{"compound": "HfSe₂I₂", "space_group": "C2/m", "method": "rVV10", "ΔHf [eV/atom]": -1.0}
{"compound": "Cd₃Hg₂SSe₄", "space_group": "R3m", "method": "BEEF-vdW", "ΔHf [eV/atom]": -0.4}
{"compound": "rhombohedral graphite (carbon)", "space_group": "R-3m", "method": "GFN1-xTB (tight binding)", "cell volume per atom [A^3/atom]": 9, "observed": "volume = 8.74 Å³/atom (diffraction)"}
{"compound": "Cu₂STe", "space_group": "R3m", "method": "r2SCAN meta-GGA", "ΔHf [eV/atom]": -0.2}
{"compound": "stannite Cu2HgSnSe4", "space_group": "I-42m", "method": "WC", "remark": "doubtful: it includes the strain energy of another functional's geometry", "ΔHf [eV/atom]": -0.2}
{"compound": "GaSF", "space_group": "R3m", "system": "at 4 GPa", "method": "rVV10", "cell volume per atom [A^3/atom]": 18}
{"compound": "Mo₂Ru₃Ni", "space_group": "P-6m2", "system": "applied [11-20]–[1-100] shear of +2.25%", "method": "r2SCAN meta-GGA", "magnetic moment per atom [μ_B/atom]": 0.1}
{"compound": "Ti₂W₂CN", "space_group": "I-4m2", "method": "GGA-PBEsol", "remark": "doubtful", "intrinsic resistivity at 300 K [μΩ-cm]": 119}
{"compound": "Ag₄HfTe₃S", "space_group": "Cm", "method": "GGA-PBEsol", "cell volume per atom [A^3/atom]": 27}
{"compound": "Ga₃AlSb₄", "space_group": "Pm", "method": "GGA-PBEsol", "cell volume per atom [A^3/atom]": 29}
{"compound": "Sn4BN3", "space_group": "Pm-3m", "method": "GGA-PBEsol", "cell volume per atom [A^3/atom]": 14}
{"compound": "EuLa2Ga3", "space_group": "P4/mmm", "method": "GGA-PBEsol", "ΔHf [eV/atom]": -0.5}
{"compound": "NaAg₄Cl₅", "space_group": "I4/mmm", "method": "r²SCAN+D4", "electron effective mass [m_e]": 0.31}
{"compound": "PtSi₄C₄Sn", "space_group": "P3m1", "method": "PET-OMat-S (machine-learned potential)", "cell volume per atom [A^3/atom]": 13}
{"compound": "CaZrPbO5", "space_group": "P-1", "method": "r2SCAN meta-GGA", "remark": "without LO-TO splitting", "highest Γ-point phonon frequency [cm⁻¹]": 704}
{"compound": "PdAg₂Ga", "space_group": "Fmmm", "method": "PET-OMat-S (machine-learned potential)", "incompressibility [GPa]": 100}